Nb2WVO8 in Pmmm
functional: PET-OMat-S (machine-learned potential)
remark: doubtful: it relaxed to a cell whose proportions differ from the given one's by over 8%
mean atomic volume: 12.1 Å³ per atom

NaBH4 in Cmcm
functional: PBE+D3(BJ)
remark: doubtful: the cell isn't fully relaxed
mean atomic volume: 9.3 Å³ per atom

3R-molybdenum diselenide in R3m, -2% biaxial strain in the (0001) plane
functional: GFN1-xTB (tight binding)
remark: doubtful: it relaxed to a cell whose proportions differ from the given one's by over 8%
mean atomic volume: 19.5 Å³ per atom

PtNiGeSi in Pm
functional: DFT (PBE)
mean atomic volume: 14.6 Å³ per atom

Al3B5N8 in P3m1
functional: DFT (LDA)
mean atomic volume: 9.5 Å³ per atom

ordered Sc0.8Al0.2N in Immm
functional: SevenNet-0 (machine-learned potential)
mean atomic volume: 10.9 Å³ per atom

ordered Sn1.5Ge0.5SiN4 in Pm, +1.5% biaxial strain in the (001) plane
functional: MACE-MPA-0 (machine-learned potential)
mean atomic volume: 14.2 Å³ per atom

wurtzite indium(III) antimonide
functional: revPBE
mean atomic volume: 37.8 Å³ per atom
observed: InSb (F-43m): volume = 33.98 Å³/atom (diffraction)

YAlO3 (yttrium orthoaluminate) in R-3
functional: MACE-MPA-0+D3(BJ) (machine-learned potential)
mean atomic volume: 11.3 Å³ per atom
observed: YAlO3 (P63/mmc): volume = 12.34 Å³/atom (diffraction)

trigonal tellurium in P3121, -2% biaxial strain in the (0001) plane
functional: PBE+D3(BJ)
mean atomic volume: 31.0 Å³ per atom
observed: unstrained Te (P3121): volume = 33.94 Å³/atom (diffraction)

Mg3ZnO4 in R-3m
functional: rigid-ion Morse (force field)
mean atomic volume: 9.4 Å³ per atom

FeCoB2 in P21/m, +3% uniaxial strain along [001]
functional: DFT (PBEsol)
mean atomic volume: 7.8 Å³ per atom

ZrTi3Si8 in C222, +1% biaxial strain in the (001) plane
functional: DFT (PBE)
mean atomic volume: 15.1 Å³ per atom

W2MoS3Se3 in Cm
functional: GFN1-xTB (tight binding)
mean atomic volume: 18.0 Å³ per atom

Fe3Co2Ni in P4/mmm
functional: EAM (force field)
mean atomic volume: 11.4 Å³ per atom

W4S3Se4Te in P3m1
functional: PET-OMat-S+D3(BJ) (machine-learned potential)
mean atomic volume: 19.6 Å³ per atom

SiO2 (silicon dioxide) in C2/c, +1.5% uniaxial strain along [001]
functional: PET-MAD-S 1.6+D3(BJ) (machine-learned potential)
mean atomic volume: 13.9 Å³ per atom
observed: unstrained SiO2 (C2/c): volume = 17.22 Å³/atom (diffraction)

Sb4PO4Cl in C2/m
functional: DFT (LDA)
mean atomic volume: 16.7 Å³ per atom

ordered Sn0.25Si0.75C in Amm2, -1.6% uniaxial strain along [100]
functional: DFT (r2SCAN)
mean atomic volume: 11.6 Å³ per atom

SrSnBr4 in P4/nmm, at 4 GPa
functional: rVV10
mean atomic volume: 27.9 Å³ per atom

Cd3Zn3SSe5 in P3m1
functional: Stillinger-Weber (force field)
mean atomic volume: 24.6 Å³ per atom

face-centered cubic gold
functional: WC
mean atomic volume: 17.1 Å³ per atom
observed: volume = 16.96 Å³/atom (diffraction)

α-Hg3S2Cl2, at 2 GPa
functional: PBE+D3(BJ)
mean atomic volume: 23.5 Å³ per atom
observed: Hg3S2Cl2 (I213) at ambient pressure: volume = 25.52 Å³/atom (diffraction)

InBPSb in R3m
functional: MACE-MPA-0 (machine-learned potential)
mean atomic volume: 22.3 Å³ per atom

Ta2NbN3 in P-6m2
functional: PET-OMAD-S (machine-learned potential)
mean atomic volume: 10.6 Å³ per atom

MnRh2Lu in Fm-3m
functional: DFT (PBEsol)
mean atomic volume: 15.7 Å³ per atom

PtCoAl2 in Fm-3m
functional: SevenNet-0 (machine-learned potential)
mean atomic volume: 13.0 Å³ per atom

Au2Co7Sn3 in P3m1
functional: DFT (PBEsol)
mean atomic volume: 14.1 Å³ per atom

ZB indium(III) arsenide
functional: DFT (LDA)
mean atomic volume: 27.4 Å³ per atom
observed: volume = 27.79 Å³/atom (diffraction)

Ge11C3 in Cm
functional: GFN1-xTB (tight binding)
mean atomic volume: 18.9 Å³ per atom

cubic perovskite SrNbO3, +2.4% uniaxial strain along [111]
functional: PET-OMAD-S (machine-learned potential)
mean atomic volume: 13.1 Å³ per atom
observed: unstrained SrNbO3 (Pnma): volume = 13.07 Å³/atom (diffraction)

In4Ga2Sb3As3 in Cm
functional: PET-OMAD-S (machine-learned potential)
mean atomic volume: 29.3 Å³ per atom